{"compound": "Pd2S3", "space_group": "R-3m", "system": "at 4.5 GPa", "method": "r²SCAN+D3(BJ)", "unit-cell edge length a [Å]": 3.537, "lattice constant c [Å]": 44.74, "D_calc [g/cm^3]": 6.353, "mean nearest-neighbor separation [Å]": 2.344, "average distance from the Pd site to its first coordination shell [Å]": 2.350}
{"compound": "C6H14N8NiO2", "space_group": "P21/c", "system": "at 2 GPa", "method": "rev-vdW-DF2", "volume per atom [A^3/atom]": 8, "experimental value": "C6H14N8NiO2 (P21/c) at ambient pressure: volume 8.97 Å³/atom (100 K, diffraction)"}
{"compound": "orthorhombic Ni₃Sb₂", "space_group": "Ibam", "method": "SevenNet-0 (machine-learned potential)", "volume per atom [A^3/atom]": 16}
{"compound": "monoclinic Ru₆Cu₂IrCo₆", "space_group": "Cm", "system": "-1.6% uniaxial strain parallel to [001]", "method": "HSE06", "remark": "not the ground state", "theoretical band-gap energy [eV]": 0.0}
{"compound": "Fe3Ir13", "space_group": "Amm2", "method": "PBEsol+DMFT", "largest long-lived d-shell local moment in the paramagnetic state [Bohr magnetons]": 1.764, "largest instantaneous d-shell magnetic moment [Bohr magnetons]": 2.434, "ratio of the quasiparticle effective mass to the band mass": 2.104}
{"compound": "CdBr₂", "system": "two-dimensional crystal, with the lattice vectors of CdCl₂", "method": "PBEsol", "E_vac − E_CBM [eV]": 3.6}
{"compound": "Ti5Rh4Al", "space_group": "P4/mmm", "method": "LDA", "density of states N(E) averaged over approximately E_F ± 0.2 eV [states/eV per atom]": 1.150, "stiffness matrix element C11 [GPa]": 180.3, "stiffness matrix element C12 [GPa]": 234.1, "stiffness matrix element C13 [GPa]": 169.2, "stiffness matrix element C33 [GPa]": 239.8, "stiffness matrix element C44 [GPa]": 60.94}
{"compound": "monoclinic C₆H₉N₃S₂", "space_group": "P2₁", "system": "at p = 0.5 GPa", "method": "GW (G₀W₀@r²SCAN)", "theoretical minimum vertical band gap [eV]": 3.754}
{"compound": "Cd6S5Te", "space_group": "R3", "system": "+1% uniaxial strain along [1-100], other dimensions held", "method": "HSE06", "electron effective mass [m0]": 0.16}
{"compound": "trigonal Fe₂Sn", "space_group": "P3̄m1", "method": "WC", "density of states N(E) averaged over approximately E_F ± 0.2 eV [states/eV per atom]": 0.693, "average Fermi velocity [10⁵ m/s]": 4.386, "DOS spin polarization near E_F [%]": -42.84, "largest single-site spin moment (m_max) [Bohr magnetons]": 2.411}
{"compound": "orthorhombic Ti₄CoGa₃", "space_group": "Pmm2", "method": "PBEsol", "E_form [eV/atom]": -0.4}
{"compound": "LiAgSc2Se4", "space_group": "I-4", "method": "HSE06", "bulk modulus [GPa]": 38}